{"formula": "CdSc2O4", "sg": "R3m", "xc": "DFT-PBEsol", "heat of formation [eV per atom]": -2.81}
{"formula": "crednerite (CuMnO2)", "xc": "DFT-PBEsol", "remark": "not the ground state", "a-axis length [Å]": 5.534, "b [Å]": 2.879, "c [Å]": 5.847, "ρ [g cm⁻³]": 5.521, "average nearest-neighbour interatomic distance [Å]": 1.849, "∠(a, c) of the conventional cell [deg]": 103.6, "experiment": "a = 5.592, b = 2.883, c = 5.892 Å (on the paper's own axes), density = 5.3 g/cm³ (crednerite)"}
{"formula": "InGa2N3", "sg": "Cm", "case": "+2% (100) biaxial strain", "xc": "PET-OMAD-S+D3(BJ) (machine-learned potential)", "strain energy per atom [meV per atom]": 10.68, "mean in-plane normal stress in the tension-positive convention [GPa]": 6.646}
{"formula": "Bi4SeTe5", "case": "sheet, +1% uniaxial strain along a shortest lattice vector", "xc": "DFT-PBE", "remark": "doubtful", "electron affinity (EA) [eV]": 4.75}
{"formula": "Nb2CN", "sg": "P-3m1", "case": "P-3m1 configuration, 25% heteroatomic pairs", "xc": "DFT-r2SCAN", "remark": "doubtful: it includes the strain energy of another functional's geometry", "total energy with respect to the P-3m1 configuration with 8% unlike-atom pairs [meV per atom]": -21.29}
{"formula": "Cd2Bi", "sg": "P6/mmm", "xc": "DFT-r2SCAN", "remark": "without LO-TO splitting", "maximum zone-center phonon frequency (no LO-TO splitting) [cm⁻¹]": 130}
{"formula": "InScO3", "sg": "R3m", "xc": "DFT-PBE", "average volume per atom [Å^3/atom]": 13.3}
{"formula": "ZnSiO3", "sg": "Cm", "case": "ε_[001] = +2%, uniaxial", "xc": "DFT-PBEsol", "longest Si–X distance (X = first-shell neighbor) [Å]": 1.872, "strain averaged over the two transverse directions [%]": -0.829}
{"formula": "anatase-type ZrO2", "case": "-1% (110) biaxial strain", "xc": "DFT (LDA)", "average volume per atom [Å^3/atom]": 13.8, "experiment": "unstrained ZrO2 (P21/c): volume = 11.72 Å³/atom (diffraction)"}
{"formula": "Ce2Al2GeSi", "sg": "Imm2", "xc": "DFT-PBE", "computed energy gap [eV]": 0.00}
{"formula": "GaInAlN3", "sg": "Imm2", "case": "on the lattice of ScInAlN3", "xc": "DFT (LDA)", "remark": "doubtful", "harmonic average of the effective mass of holes over crystal directions [m_0]": 0.542}
{"formula": "HoCoAl", "sg": "Amm2", "xc": "DFT-PBE", "average volume per atom [Å^3/atom]": 17.3}
{"formula": "MgCdZnO3", "sg": "Cm", "case": "ε_[001] = +3%, uniaxial", "xc": "HSE06@PBE", "computed minimum direct energy gap [eV]": 2.379}
{"formula": "BiInSeTe2", "case": "sheet", "xc": "HSE03", "computed energy gap [eV]": 1.15}
{"formula": "CdCl2", "sg": "Fm-3m", "xc": "PBEsol+D3(BJ)", "remark": "doubtful: it includes the strain energy of another functional's geometry", "E − E(R-3m) [meV per atom]": 185.8}
{"formula": "ScGaAl2N4", "sg": "P-42m", "case": "+0.8% (001) biaxial strain", "xc": "DFT-PBEsol", "remark": "without LO-TO splitting", "maximum zone-center phonon frequency (no LO-TO splitting) [cm⁻¹]": 695}
{"formula": "Mg2CdZn2S5", "sg": "R3m", "xc": "MACE-MPA-0 (machine-learned potential)", "G_VRH [GPa]": 21.62, "Hill-averaged Young's modulus [GPa]": 57.78, "single-crystal elastic constant C11 [GPa]": 94.15, "single-crystal elastic constant C12 [GPa]": 43.07, "single-crystal elastic constant C13 [GPa]": 37.30, "single-crystal elastic constant C33 [GPa]": 106.7}
{"formula": "Fe20Pd3As6", "sg": "Fm-3m", "xc": "DFT-PBE", "a-axis length [Å]": 11.57}
{"formula": "MgGaAlSe4", "sg": "I-4", "xc": "SevenNet-0 (machine-learned potential)", "G_VRH [GPa]": 17.94, "Hill-averaged Young's modulus [GPa]": 45.81, "single-crystal elastic constant C11 [GPa]": 48.33, "single-crystal elastic constant C12 [GPa]": 24.50, "single-crystal elastic constant C13 [GPa]": 27.78, "single-crystal elastic constant C33 [GPa]": 51.08}
{"formula": "GaAs", "case": "shear strain of +4.5% between the [110] and [001] directions", "xc": "MACE-MPA-0 (machine-learned potential)", "remark": "without LO-TO splitting", "maximum zone-center phonon frequency (no LO-TO splitting) [cm⁻¹]": 251, "experiment": "unstrained GaAs (F-43m): highest zone-centre phonon = 267.5 cm⁻¹ (zone-centre TO phonon)"}
{"formula": "Sn2GePb", "sg": "P-4m2", "xc": "DFT-PBE", "computed energy gap [eV]": 0.00}
{"formula": "Cd2AgAl", "sg": "F-43m", "xc": "SCAN", "computed energy gap [eV]": 0.00}
{"formula": "BaSiN2", "sg": "R3m", "case": "constrained to the PbSiN2 lattice", "xc": "PBE+D3(BJ)", "remark": "without LO-TO splitting", "maximum zone-center phonon frequency (no LO-TO splitting) [cm⁻¹]": 1003}
{"formula": "Al4Se3S", "sg": "P3m1", "xc": "PBE+D3(BJ)", "computed minimum direct energy gap [eV]": 2.189}
{"formula": "AlB7N8", "sg": "Imm2", "xc": "PBE+D3(BJ)", "longest B–X distance (X = first-shell neighbor) [Å]": 1.512}
{"formula": "Au3Zn", "sg": "Pm-3m", "xc": "DFT-PBEsol", "heat of formation [eV per atom]": -0.13}
{"formula": "Zr2TaCo2Si3", "sg": "Cmc21", "case": "+1.6% biaxial strain in the (001) plane, other dimensions held", "xc": "DFT-PBE", "near-Fermi-level density of states (DOS, window half-width ≈ 0.4 eV) [states/eV per atom]": 0.659}
{"formula": "L10 AuCu", "sg": "P4/mmm", "case": "-1% biaxial strain in the (001) plane", "xc": "DFT-PBE", "lowest optical phonon frequency at Γ (imaginary shown as negative) [cm⁻¹]": 139.8}
{"formula": "In4P2BiSb", "sg": "Cm", "xc": "DFT-r2SCAN", "⟨d⟩ from the Bi site to its 4 NNs [Å]": 2.846}
{"formula": "GaAlP2", "sg": "R3m", "xc": "PET-OMAD-S+D3(BJ) (machine-learned potential)", "single-crystal elastic constant C44 [GPa]": 38.14, "Voigt-Reuss-Hill Poisson ratio ν_VRH": 0.282, "Vickers hardness (empirical model) [GPa]": 6.614, "longitudinal acoustic velocity (polycrystalline average) [km/s]": 6.577, "shear sound speed (polycrystalline) [km/s]": 3.625, "Debye temperature ΘD from the average sound velocity [K]": 444.9}
{"formula": "Mn3Fe9Co4", "sg": "Pmmm", "xc": "DFT-PBEsol", "magnetic moment per atom [Bohr magnetons per atom]": 2.05}
{"formula": "Ca2CoO2Cl2", "sg": "I4/mmm", "xc": "DFT-PBEsol", "magnetic moment per atom [Bohr magnetons per atom]": 0.32}